Simulation summary

PET-MAD-S 1.6 (machine-learned potential) run on As1 Bi2 Ga1 In2 (I-4m2, #119) (remark: without LO-TO splitting) finished: highest zone-center phonon frequency = 198 cm⁻¹
HSE06 hybrid DFT run on C5 Si7 (P31m, #157) finished: calculated band gap = 2.33 eV
rSCAN run on ordered GaP0.75Sb0.25 (I-42m, #121) finished: calculated band gap = 1.27 eV
r²SCAN+D3(BJ) run on WMo2S4Te2 (Cm), +1% uniaxial strain along [010] finished: energy relative to the unstrained cell = 1.122 meV/atom, uniaxial stress, positive in tension = 1.732 GPa
DFT (PBEsol) run on wurtzite BeO finished: volume = 6.8 Å³ per atom [expt.: volume 6.90 Å³/atom (diffraction)]
AM05 run on Ag1 Bi1 O1 Te1 (P4/nmm, #129) (remark: doubtful: the gap is so narrow that the bands may be crossed or inverted) finished: calculated band gap = 0.05 eV
r2SCAN meta-GGA run on Ga1 In3 Pd6 Tl2 (Cmmm, #65) finished: volume = 17.6 Å³ per atom
DFT (PBEsol) run on Lu2TaNbSe8 (C2) finished: bulk modulus = 70 GPa
Stillinger-Weber (force field) run on Cd3HgSTe3 (R3m) (remark: without LO-TO splitting) finished: highest zone-center phonon frequency = 334 cm⁻¹
v2-sregTM run on S2 Ta1 (R-3m, #166) finished: density of states within about 0.4 eV of the Fermi level = 0.468 states/eV per atom
HSE06 hybrid DFT run on As1 La1 O1 Ru1 (P4/nmm, #129) finished: calculated band gap = 0.00 eV
r2SCAN meta-GGA run on TiSe2 (Pbcn), -2.4% biaxial strain in the (001) plane finished: lowest optical phonon at the zone centre (negative if imaginary) = 73.68 cm⁻¹